We ran rVV10 on antifluorite Be2B and found that its polycrystalline shear modulus G is 115 GPa, its isotropic Young's modulus is 273 GPa, its Poisson's ratio of a randomly oriented polycrystal is 0.191, its second-order elastic constant C11 is 263 GPa, its second-order elastic constant C12 is 89.3 GPa and its second-order elastic constant C13 is 89.3 GPa. When it is measured, the shear modulus is 130 GPa (ceramic, contains BeO and BeB2 impurities, some porosity). When Be3 Mn4 O12 S1 Si3 (P-43n, #218) is calculated with PBE+D3 (remark: D3 may have made this false), the ΔHf is -2.28 eV atom⁻¹. We ran r²SCAN+U on Ce1 Cl1 Mo1 O4 (Pc, #7) and found that its unit cell dimension a is 9.585 Å, its lattice parameter b is 5.846 Å, its c-axis length is 7.906 Å and its ∠(a, c) is 90.02 degrees. We ran revTPSS on orthorhombic ZnGeN2 (Pna21, #33) and found that its calculated smallest direct band-gap energy Eg,dir is 1.58 eV. In experiments on it, the band gap is 3.2 eV. We ran r²SCAN with independent particles and G0W0's gap, where absorption reaches 1 per μm on rocksalt RbF (at the r2SCAN geometry) (remark: by direct transitions alone, 0.11 eV above the indirect gap) and found that its calculated Eg^opt is 9.98 eV. As measured, RbF (Fm-3m) has a band gap of 10.0 eV (approximate value). We ran PBE0 on β-K3AlF6 (I4/m, #87) and found that its calculated bandgap energy is 9.46 eV. We ran BLYP on garnet-type Co3Al2Si3O12 and found that its unit cell dimension a is 11.665 Å. As measured, Co3Al2Si3O12 (Ia-3d) has a = 11.459 Å (diffraction). We ran vdW-DF-cx on Bi4 Ce3 Pd3 (I-43d, #220) and found that its total magnetic moment per atom is 0.00 μ_B/atom. We ran rVV10 on scheelite SrWO4 (I41/a) and found that its unit cell dimension a is 5.465 Å and its c-axis length is 12.017 Å. Experiment gives SrWO4 (I41/a) a = 5.41, c = 11.92 Å (H0_4 type). We ran LDA, Reuss's bound, as under hydrostatic pressure on AlB2-type MgB2 and found that its incompressibility is 155 GPa. As measured, it has a bulk modulus of 143.9 GPa (ceramic, resonant ultrasound spectroscopy). We ran TASK on Eu3 In2 P4 (Pnnm, #58) (r2SCAN+rVV10 optimized structure) and found that its calculated bandgap energy is 0.00 eV. When it is measured, the band gap is 0.45 eV (orthorhombic, 298 K). When P1 Re2 (Pnma, #62) is calculated with revPBE, the incompressibility is 292 GPa. Measurements on it find a bulk modulus of 304 GPa (powder). We ran optB88-vdW on NaLuS2 (R-3m) and found that its unit cell dimension a is 3.889 Å and its c-axis length is 19.788 Å. When NaLuS2 (R-3m) is measured, a = 3.891 Å (X-ray diffraction). We ran PBE on cubic BaZrO3 (Pm-3m) and found that its polycrystalline shear modulus G is 91.9 GPa, its isotropic Young's modulus is 229 GPa, its Poisson's ratio of a randomly oriented polycrystal is 0.245, its second-order elastic constant C11 is 291 GPa, its second-order elastic constant C12 is 79.1 GPa and its second-order elastic constant C13 is 79.1 GPa. Experimentally, BaZrO3 (Pm-3m) has a shear modulus of 97.2 GPa (polycrystal, 96% dense, 298 K), a Young's modulus of 243 GPa and a Poisson's ratio of 0.237 (polycrystal, 96% dense, 298 K). When brucite Mg(OH)2 (P-3m1, #164) is calculated with AM05 (remark: without LO-TO splitting), the top zone-centre optical mode is 3686 cm^-1. As measured, it has a highest zone-centre phonon of 3698 cm⁻¹ (brucite, powder, FTIR). When Cr5Si3 (I4/mcm) is calculated with PBE+D3, the ΔHf is -0.39 eV atom⁻¹. Experimentally, it has a formation enthalpy of -270 kJ/mol. We ran PBEsol, Reuss's bound at 300 K, on the crystal relaxed again in that on C15 ZrMo2 (Fd-3m, #227) and found that its incompressibility is 199 GPa. When it is measured, the bulk modulus is 200.4 GPa (C15, sample with 5% Mo second phase, 0.7% porosity, ultrasonic velocities). When B1 NaF is calculated with revPBE, the second-order elastic constant C33 is 72.4 GPa, the second-order elastic constant C44 is 25.7 GPa and the second-order elastic constant C66 is 25.7 GPa. Measurements on it find a C44 of 28 GPa (villiaumite, single crystal, 298 K). We ran DD-RSH-CAM with spin-orbit coupling on InI (Cmcm) (on the r2SCAN+rVV10 structure) and found that its calculated smallest direct band-gap energy Eg,dir is 1.59 eV. When rock-salt KBr (Fm-3m) (on the r2SCAN+rVV10 structure) is calculated with LAK, the calculated bandgap energy is 5.08 eV. Experimentally, it has a band gap of 7.4 eV. When Cr1 O2 Pd1 (R-3m, #166) is calculated with r2SCAN, the unit cell dimension a is 2.920 Å and the c-axis length is 18.167 Å. As measured, Cr1 O2 Pd1 (R-3m) has a = 2.923, c = 18.093 Å (delafossite, 300 K, hexagonal setting, synchrotron X-ray powder diffraction). When Th3P4-type La3Te4 is calculated with r²SCAN0, the calculated bandgap energy is 0.00 eV. When SmAlO3 (Pnma) is calculated with rev-vdW-DF2 (remark: 4f levels left out), the calculated bandgap energy is 4.73 eV. We ran DD-r²SCANH with spin-orbit coupling on rocksalt BaO (Fm-3m, #225) (at the r2SCAN geometry) and found that its calculated bandgap energy is 4.29 eV. Experiment gives it a band gap of 4.0 eV (rocksalt).